Simulation summary

compound & symmetry & system & observed & theory & atomic volume [A^3/atom] \\
\hline
Pt3Al & Pm-3m & -1.5% uniaxial strain along [111] & - & r2SCAN & 14.6 \\
B2NAs & Pmn21 & - & - & optPBE-vdW & 9.8 \\
Ta3Nb3As3Sb2P & C2 & at 2 GPa & - & HSE06 & 18.0 \\
ZrMoN2 & P-6 & - & - & r2SCAN+SOC & 11.7 \\
3R-Lu2CCl2 & - & at 4.5 GPa & - & optB88-vdW & 18.6 \\
LuFCl2 & C2/c & at 4 GPa & - & MS0 & 18.5 \\
Ti3AgN & P63/mmc & - & - & SCAN+rVV10 & 14.0 \\
CuIrNi2Al4 & Pmm2 & - & - & MS-B86bl & 12.6 \\
Ta3VPt4Al4 & P-43m & - & - & PBEsol & 17.7 \\
Bi2O2Se & I4/mmm & -1.5% (110) biaxial strain & unstrained Bi2O2Se (I4/mmm): volume = 18.49 Å³/atom (diffraction) & PBEsol & 17.8 \\
ZrTaTi2Ge2 & P4mm & - & - & PET-OMat-S (machine-learned potential) & 17.3 \\
LaAuGa2 & R-3m & -1.5% (0001) biaxial strain & - & AM05 & 21.1 \\
RbGaH & R-3m & - & - & OFR2 & 22.9 \\
ReSSe & F-43m & - & - & MACE-MPA-0 (machine-learned potential) & 19.4 \\
SnSTe & P-6m2 & - & - & rVV10 & 27.6 \\
Ge2Sn4SiC & Amm2 & -0.8% uniaxial strain along [100] & - & PET-MAD-S 1.6 (machine-learned potential) & 24.9 \\
LaY2NC2 & P-3m1 & - & - & PBEsol & 16.5 \\
InGa3PSb3 & P3m1 & -1% [0001] uniaxial strain & - & r2SCAN & 28.0 \\
ZrPt2SSe5 & P3m1 & - & - & HSE06+D3(BJ) & 20.2 \\
AlB2-type CaSi2 & - & at 10 GPa & CaSi2 (P-3m1) at ambient pressure: volume = 22.25 Å³/atom (diffraction) & PBEsol & 17.3 \\
Sn5Ge3 & P1 & - & - & PBEsol & 26.6 \\
Na2InGaTe4 & I-4 & - & - & PET-OMAD-S (machine-learned potential) & 35.3 \\
IrPt2 & Immm & - & - & HSE06 & 14.7 \\
Ta5Nb2 & R-3m & - & - & HSE06 & 18.0 \\